Simulation summary

* RbSmO2 in R-3m, Eu on Sm's site: r²SCAN with HSE06 band edges (remark: Its formation energy is below zero at every Fermi level, so either the crystal takes up this defect in bulk, or a competing phase that would limit it isn't listed; 4f levels left out) double donor level (2+/+) above E<sub>v</sub> 0.50 eV, double donor level (2+/+) below E<sub>c</sub> 4.43 eV, donor level (+/0) above E<sub>v</sub> 1.11 eV, donor level (+/0) below E<sub>c</sub> 3.81 eV, acceptor level (0/-) above E<sub>v</sub> 3.74 eV, acceptor level (0/-) below E<sub>c</sub> 1.19 eV
* CoGa3 in P42/mnm, dilute Ir solute: r2SCAN (remark: it replaces Co; with a chemical potential of -0.75 eV for the replaced atom) solution energy relative to the elemental solute -1.46 eV
* chalcopyrite CuGaTe2 in I-42d, Mg on Ga's site, in the growth that favours it most: r²SCAN+rVV10 with HSE06 band edges defect formation energy at mid-gap -0.04 eV
* AgIn<sub>0.5</sub>Ga<sub>0.5</sub>O<sub>2</sub> in R-3m, random substitutional alloy: r2SCAN volume per atom 13 Å^3/atom
* trigonal scandium indium oxide (Sc<sub>2</sub>In<sub>4</sub>O<sub>9</sub>) in P-3c1, Sn incorporated on the In sublattice (Sn<sub>In</sub>), 4d site at (1/3, 2/3, 0.31), at the chemical potential limit minimizing the defect formation energy: r²SCAN with HSE06 band edges defect formation energy at mid-gap -1.16 eV
* monoclinic HfO2 in P21/c, Sn on Hf's site next to interstitial F: HSE06 (remark: Sn_Hf–F_i(+1) can rearrange into a lower defect; Sn_Hf–F_i(+1) is lower with its parts further apart; Sn_Hf–F_i can rearrange into a lower defect; F_i(+1) can rearrange into a lower defect; F_i can rearrange into a lower defect) pairing energy (Fermi level at the host's own trapped hole's level, > 0 is attractive) -0.01 eV
* rhombohedral platinum telluride (Pt<sub>2</sub>Te<sub>3</sub>) in R-3m: r²SCAN+rVV10 N(E<sub>F</sub>) including spin-orbit coupling 0.26 per eV per atom
* ZrSe2 in P63mc: r²SCAN+rVV10 exfoliation energy per unit area 17.7 meV/Å^2, energy per atom required to isolate a layer from the bulk 73 meV/atom, ionization potential (IP) of the isolated layer 5.98 eV, electron affinity (EA) of a single layer 5.15 eV
* monoclinic BaGa<sub>2</sub>Ge<sub>2</sub>O<sub>8</sub> in P2<sub>1</sub>/c: r2SCAN energy above the ground-state hull 0.0 meV/atom, energy of cohesion 5.15 eV/atom, D<sub>calc</sub> 4.45 g/cm3
* MoTe2 in P-6m2, (0001) surface, ending in Te over Mo, from the bulk band edges: r²SCAN+rVV10 conduction band minimum below the vacuum level 4.0 eV [measured: MoTe2 (P63/mmc): electron affinity = 4.14 eV (film, 5.6 nm, UPS valence edge combined with the Tauc gap)]
* NiCu in R-3m, (10-11) surface, ending in Cu over Ni: r2SCAN work function φ 4.6 eV
* cubic Sc<sub>2</sub>O<sub>3</sub> in Ia-3, Si-Si pair (Si<sub>Sc</sub>–Si<sub>Sc</sub>): r2SCAN (remark: the host may rearrange around Si_Sc–Si_Sc(+4)) transition level (4+/3+) above E<sub>v</sub> -0.19 eV
* tetragonal Ga<sub>4</sub>Sb<sub>3</sub>As in I-42m, Ce incorporated on the Ga sublattice (Ce<sub>Ga</sub>): r²SCAN+rVV10 with HSE06 band edges donor level (+/0) above E<sub>v</sub> 0.13 eV, donor level (+/0) below E<sub>c</sub> 0.75 eV
* potassium chloride (KCl), vacancy-mediated Cl self-diffusion, q = +1: HSE06 1NN hop barrier (d = 4.45 Å) 0.66 eV
* triclinic Ag<sub>10</sub>Si<sub>3</sub>S<sub>11</sub> in P-1, missing Si atom (V<sub>Si</sub>), Wyckoff position 2i (0.19, 0.18, 0.06): r²SCAN with HSE06 band edges (remark: further charges may be stable) number of unpaired spins in charge state +2 0.00, number of unpaired spins in charge state 0 0.00, number of unpaired spins in charge state -2 0.00, number of unpaired spins in charge state -3 1, number of unpaired spins in charge state -4 0.00
* cubic cadmium zinc selenide (CdZn<sub>7</sub>Se<sub>8</sub>) in F-43m, interstitial Zn (Zn<sub>i</sub>), in the growth limit that most favours this defect: r²SCAN with HSE06 band edges (remark: further charges may be stable) defect formation energy at mid-gap 1.40 eV